crystal & symmetry & system & experiment & functional & result \\
\hline
MgSnVO3F3 & P21/c & - & - & r²SCAN & shear modulus G 71 GPa; Young's modulus 183 GPa \\
LiPa2Os4Sn & P4/mmm & - & - & HSE06, intrinsic part, bands filled at 300 K & spin Hall conductivity (HSE06) 249 ħ/e S/cm; unconventional spin Hall conductivity (HSE06, spin polarisation along the spin flow) 30 ħ/e S/cm \\
Y2CrSbO7 & Imma & - & - & a learned potential, quasi-harmonic to first order, on a structure that the potential relaxed and DFT didn't & orientationally averaged coefficient of linear thermal expansion α at 300 K from a machine-learned interatomic potential 7.0 ppm/°C; average coefficient of linear thermal expansion between 300 and 1000 K from a machine-learned interatomic potential 8.4 ppm/°C; Grüneisen γ (300 K, ML potential) 1.57; thermal pressure coefficient at 300 K from a machine-learning potential 4.10 MPa/K; a-axis CTE at 300 K (MLIP) 6.9 ppm/°C; linear thermal expansivity parallel to b at T = 300 K (machine-learned force field) 7.0 ppm/°C \\
In4Ge4Si4AsP3 & Cm & - & - & r2SCAN+rVV10 & shear modulus G 45 GPa; Young's modulus 112 GPa \\
RbPbAu3Si2Te6 & P312 & - & - & r2SCAN+rVV10 & shear modulus G 8 GPa; Young's modulus 22 GPa \\
Ti2InC & P63/mmc & - & - & r²SCAN & shear modulus G 106 GPa; Young's modulus 254 GPa \\
ScNi4In & F-43m & - & - & r²SCAN & volume per atom 13.3 Å³/atom \\
GeTa8TeO25(101) surface & I-4 & - & - & r²SCAN & surface energy σ 1.06 J m⁻² \\
KNaNi2O4 & P21/c & - & - & r2SCAN+U & calculated band-gap energy 0.68 eV \\
Ba2Hf7O16 & R-3 & - & - & Boltzmann equation in r2SCAN & wave-like tunneling fraction of the lattice thermal conductivity at 300 K from the Boltzmann transport equation with r2SCAN 14.00 %; lattice thermal conductivity anisotropy ratio κ_max/κ_min at 300 K (BTE, r2SCAN) 1.57; minimum principal component of κph(300 K) from the BTE at the r²SCAN level 3.89 W m⁻¹ K⁻¹; ⟨Γ/ω⟩ (phonon BTE, r2SCAN, 300 K) 2.70 %; mean κ_lat at T = 300 K obtained by solving the phonon Boltzmann equation with r2SCAN force constants 4.64 W m⁻¹ K⁻¹; average lattice thermal conductivity at 300 K for a grain size of 20 nm (r2SCAN) 2.3 W m⁻¹ K⁻¹ \\
LiTe3 & Im-3m & wavelength: 633, thickness: 10 & - & r2SCAN+rVV10, from the optical spectrum & plasma frequency of the Drude term 7.08 eV \\
HfTiGe4 & F222 & - & - & r²SCAN & bulk modulus B 121 GPa \\
Hf2TiC3 & P-3m1 & - & - & r²SCAN & electrical resistivity due to phonon scattering at 300 K in the direction of highest conductivity, calculated with r²SCAN 13.49 μΩ-cm; resistivity anisotropy ρ_max/ρ_min (r2SCAN) 1.08; ρph(77 K) from Ziman's formula with r2SCAN 0.88 μΩ-cm; temperature coefficient of the phonon-limited resistivity at 300 K 0.511 % per K; r2SCAN Drude scattering time τ at 300 K 24.9 fs; r2SCAN plasma frequency 3.73 eV \\
Na3VOS3 & Cmc21 & - & volume = 21.18 Å³/atom (diffraction) & HSE06 & volume per atom 21.3 Å³/atom \\
Ta3Te4 & P63/m & - & - & r2SCAN+rVV10 & formation energy from the elements -0.33 eV atom⁻¹ \\
Ga2CN & P-4m2 & - & - & r²SCAN & magnetic moment per atom 0.00 μB/atom \\
MgHfZr & I4mm & - & - & r²SCAN & transport spin polarisation Pt (negative for minority spin) 0.00 %; lowest intraband plasma frequency over all polarization directions 2.33 eV; intraband plasma frequency maximised over crystal directions 3.46 eV; resistivity–mean free path product 22.2 10⁻¹⁶ Ω m²; resistivity × electron MFP, best axis 17.9 10⁻¹⁶ Ω m²; resistivity–mean free path product along the least favorable axis 42.8 10⁻¹⁶ Ω m² \\
In6Te11Se4 & Cm & - & - & G0W0 with spin-orbit coupling & calculated band-gap energy 1.69 eV \\
CsGaP2 & P-421m & - & - & LDA & calculated density 4.11 g/cm3; energy above the convex hull of competing phases 21 meV per atom \\
ZrSn3O8 & Pmn21 & - & - & r²SCAN & calculated density 6.48 g/cm3; energy above the convex hull of competing phases 18 meV per atom; cohesive energy of the solid 5.50 eV atom⁻¹ \\
Rb2MnZr3O2F12 & Imm2 & - & - & PBEsol+U & ε_inf 2.81; lowest optical phonon frequency 23 1/cm; highest zone-centre phonon wavenumber with the longitudinal-optical (LO) correction 777 1/cm; maximum principal value of the zirconium Born effective charge tensor 7.92 e; largest principal refractive index 1.83 \\
K2ZnV2O7 & P-421m & temperature: 300 & - & Boltzmann equation in the hybrid HSE06 & average lattice thermal conductivity at 300 K (HSE06) 0.93 W m⁻¹ K⁻¹; HSE06-BTE phonon thermal conductivity at 300 K, minimised over all directions 0.59 W m⁻¹ K⁻¹; HSE06 Boltzmann-transport lattice thermal conductivity anisotropy (highest/lowest direction) at 300 K 1.89; mean relative phonon linewidth at 300 K (BTE, HSE06) 5.96 %; relative coherence contribution to the lattice thermal conductivity at 300 K (BTE, HSE06) 39.66 % \\
Sr2CdH4F2 & I4/mmm & - & - & r²SCAN & calculated density 4.53 g/cm3; energy above the convex hull of competing phases 86 meV per atom; cohesive energy of the solid 3.30 eV atom⁻¹ \\
Ca3Y2C10 & Immm & - & - & r2SCAN, for the best-conducting or the mean polarisation & photon energy at which the interband ε2 reaches 1 for the best-conducting or the mean polarization 3.32 eV; first plasmon energy Ep (best-conducting or mean polarisation) 2.08 eV \\